Calculated properties

When Ga2AlP2Bi (#119) is calculated with evGW0@r²SCAN, the calculated lowest direct bandgap is 0.740 eV. We ran DFT (r2SCAN) on MgNiTh2N4 (Pmm2) (+4.5% shear strain between [001] and [100]) and found that its mean nearest-neighbour distance is 2.178 Å, its shortest Th–neighbor distance in the first coordination shell is 2.283 Å and its distance from Th to its farthest first-shell neighbor is 2.914 Å. We ran DFT (r2SCAN) on zircon-type yttrium arsenate (#141) and found that its direction-averaged lattice contribution to the thermal conductivity at room temperature is 13.30 W/mK, its basal-plane (⊥ c) lattice thermal conductivity at room temperature is 11.17 W/mK, its lattice thermal conductivity parallel to c (300 K) is 17.56 W/mK and its orientation-averaged phonon thermal conductivity at room temperature for isotopically pure material is 13.31 W/mK. We ran hybrid DFT (HSE06) on GeTe2 (Pbcn) and found that its enthalpy of formation is 0.07 eV per atom. When Mg5ZnTe6 (#162) (-2% uniaxial strain along [0001]) is calculated with SG4, the total energy per atom referenced to zero strain is 2.598 meV per atom and the applied uniaxial stress (σ > 0 for tension) is -1.639 GPa. When vaesite (nickel disulfide) is calculated with DFT (r2SCAN), the average volume per atom is 14.6 Å^3/atom. Experimentally, it has a volume of 15.32 Å³/atom (295 K, diffraction). When TiNb2Sb (#131) is calculated with hybrid DFT (HSE06), the electronic density of states near the Fermi level (within about 0.2 eV) is 0.732 states/eV per atom. We ran DFT-PBEsol on PdAlO2 (#194) and found that its second-order elastic constant C33 is 651.5 GPa, its second-order elastic constant C44 is 53.39 GPa, its Voigt-Reuss-Hill Poisson ratio ν_VRH is 0.290, its polycrystalline longitudinal sound velocity is 7.115 km s⁻¹, its polycrystalline transverse sound velocity is 3.870 km s⁻¹ and its Debye temperature ΘD from the average sound velocity is 590.5 K. When Mg3ZnTe4 (P-43m) is calculated with hybrid DFT (HSE06), the calculated electronic band gap is 2.77 eV. When TiNiCuZn (F-43m) is calculated with DFT-PBEsol, the Debye temperature ΘD from the average sound velocity is 385.2 K. When Ir4Ru (#87) is calculated with hybrid DFT (HSE06), the average volume per atom is 13.8 Å^3/atom. When InAlPSb (#25) (-2% biaxial strain in the (001) plane) is calculated with DFT (r2SCAN), the cell parameter a is 4.127 Å, the b is 4.200 Å, the lattice parameter c is 6.161 Å, the D_calc is 4.580 g cm⁻³, the mean nearest-neighbour distance is 2.511 Å and the shortest P–neighbor distance in the first coordination shell is 2.421 Å. When Be2CdZnSe4 (R3m) is calculated with PET-MAD-S 1.6 (machine-learned potential), the bulk modulus B0 is 61 GPa. We ran DD-r²SCANH on Cs4Cu4Te3Se (#8) (-1.5% uniaxial strain along [100]) and found that its calculated lowest direct bandgap is 3.364 eV. When CaH4S2Br2 (#12) is calculated with DFT-PBEsol, the enthalpy of formation is -0.81 eV per atom. When HfPt4Se9Te (#156) (+2.4% biaxial strain in the (0001) plane) is calculated with rVV10 (remark: without LO-TO splitting), the top zone-centre optical mode is 207 cm^-1. We ran GAM on Rb2AuBr (#166) (on the lattice of Rb2AuCl) and found that its lowest Γ-point phonon frequency excluding acoustic modes (imaginary reported as negative) is 52.46 cm^-1, its relative permittivity εr (electronic contribution, averaged over directions) is 3.138, its n∞ (orientational average) is 1.771 and its birefringence (ne − no) is -0.043. When ScRhCoCd (#44) is calculated with DFT (r2SCAN) (remark: doubtful), the average volume per atom is 16.0 Å^3/atom. When CaMgLi (I4mm) is calculated with DFT (r2SCAN), the phonon-limited in-plane resistivity ρab at room temperature is 14.17 μΩ cm, the c-axis electron-phonon resistivity at room temperature is 14.56 μΩ cm, the electron-phonon coupling constant λ is 0.310 and the mean free path le of conduction electrons at room temperature is 11.06 nm. When vanadium(III) oxybromide (VOBr) (#59) is calculated with HISS, the net magnetic moment μ is 0.67 Bohr magnetons per atom. We ran DFT-PBEsol on MgZnZrTiN4 (#10) (remark: doubtful: the cell and its end members may not have kept one structure) and found that its mixing enthalpy with respect to P2/m Mg2ZrTiN4 and P2/m Zn2ZrTiN4 is -8.351 meV per atom. When BaZrAsPO8 (Cm) (-1.6% biaxial strain in the (001) plane) is calculated with mBJ, the calculated electronic band gap is 5.33 eV. We ran PET-OMat-S (machine-learned potential) on Ga3B4P7 (#160) and found that its second-order elastic constant C44 is 70.27 GPa, its Voigt-Reuss-Hill Poisson ratio ν_VRH is 0.213, its theoretical Vickers hardness (Hv, empirical model) is 11.85 GPa, its polycrystalline longitudinal sound velocity is 7.709 km s⁻¹, its polycrystalline transverse sound velocity is 4.654 km s⁻¹ and its Debye temperature ΘD from the average sound velocity is 616.3 K. We ran DFT-PBEsol on VNi5 (#65) and found that its lowest Γ-point phonon frequency excluding acoustic modes (imaginary reported as negative) is 183.0 cm^-1.